Computed values

Within r2SCAN meta-GGA, RuCoAl (Cmcm, orthorhombic) (+1.6% (001) biaxial strain, out-of-plane dimension fixed) is found to have a net magnetic moment μ of 0.93 μB/atom.

Within r2SCAN meta-GGA, VNbO4 (Cmm2, orthorhombic) is found to have a net magnetic moment μ of 0.33 μB/atom.

full-Heusler Co2FeSn was studied in HSE06 hybrid DFT, where its net magnetic moment μ equals 1.50 μB/atom. Experimentally, Co2FeSn (Fm-3m) has a saturation moment per atom of 1.295 μB (film, 5 K, magnetometry).

Within HSE06 hybrid DFT, ZrV2O (Cmmm, orthorhombic) (remark: doubtful: it relaxed to a cell whose proportions differ from the given one's by over 8%) is found to have a net magnetic moment μ of 0.29 μB/atom.

La6IrO12 (R-3, rhombohedral) (+2.4% [0001] uniaxial strain) was studied in MGGAC, where its net magnetic moment μ equals 0.05 μB/atom.

La2Ni2O3N (Fmmm, orthorhombic) was studied in r2SCAN meta-GGA, where its net magnetic moment μ equals 0.17 μB/atom.

Within HISS, VCo3Al2 (P4/mmm) (+1.2% uniaxial strain along [001]) is found to have a net magnetic moment μ of 0.60 μB/atom.

VCo (Pm-3m, cubic) (in the VRu lattice) was studied in TM, where its net magnetic moment μ equals 0.98 μB/atom.

Within LAK, NiPt2Zn (P4/mmm, tetragonal) is found to have a net magnetic moment μ of 0.32 μB/atom.

Within MS0, VOsPt2 (P4/mmm, tetragonal) is found to have a net magnetic moment μ of 0.15 μB/atom.

Within r2SCAN-L, VFeCoGe (F-43m, cubic) (in the VFeCoSi lattice) is found to have a net magnetic moment μ of 0.50 μB/atom. When unstrained VFeCoGe (alloy, Im-3m) is measured, the saturation moment per atom is 0.4481 μB (100 K, magnetization isotherm to 3 T).

Within DFT (PBEsol), Cu2NiO2 (R-3m) is found to have a net magnetic moment μ of 0.20 μB/atom.

Within AM05+SOC, CeCuGe (P6_3/mmc, hexagonal) (under biaxial strain of -0.8% in the (0001) plane) is found to have a net magnetic moment μ of 0.29 μB/atom. In experiments on unstrained CeCuGe (P63/mmc), the saturation moment per atom is 0.4 μB (powder, 4.2 K, magnetization to 35 T extrapolated to zero field).

Mn2NiPt9 (P-3m1, trigonal) (under biaxial strain of +0.8% in the (0001) plane) was studied in HSE06 hybrid DFT, where its net magnetic moment μ equals 1.04 μB/atom.

Within DFT (PBEsol), NaLiNi2O4 (P-1, triclinic) is found to have a net magnetic moment μ of 0.25 μB/atom.

Ag2CdVTe4 (I-42m, tetragonal) (-1% [001] uniaxial strain) was studied in N12, where its net magnetic moment μ equals 0.12 μB/atom.

MnCo4Ga3 (R-3m, rhombohedral) (under biaxial strain of -3.6% in the (0001) plane) was studied in HISS, where its net magnetic moment μ equals 1.39 μB/atom.

Ta2Ti2CN3 (P3m1, trigonal) was studied in DFT-LDA, where its net magnetic moment μ equals 0.01 μB/atom.

Within mBEEF, Mn2OsC6As6 (P-31m, trigonal) is found to have a net magnetic moment μ of 0.67 μB/atom.

Within r2SCAN+rVV10, Cu3Au-type PtNi3 (under biaxial strain of +1.5% in the (001) plane) is found to have a net magnetic moment μ of 0.72 μB/atom. In experiments on unstrained PtNi3 (Cu3Au type, Pm-3m), the saturation moment per atom is 0.415 μB (0 K, ordered state).

VPtSi (Pnma, orthorhombic) was studied in DFT (PBEsol) (remark: not the ground state), where its net magnetic moment μ equals 0.29 μB/atom.

Within DFT (PBEsol), FePdCu2 (P4mm, tetragonal) (under uniaxial strain of +2% in the [100] direction, other dimensions fixed) is found to have a net magnetic moment μ of 0.74 μB/atom.

Within mTASK, BaSrCrTaO6 (F-43m, cubic) (at 2 GPa) (remark: not the ground state) is found to have a net magnetic moment μ of 0.30 μB/atom.

1T-vanadium diselenide (P-3m1, trigonal) (under +3% shear between [1-100] and [11-20]) was studied in LDA (VWN), where its net magnetic moment μ equals 0.01 μB/atom.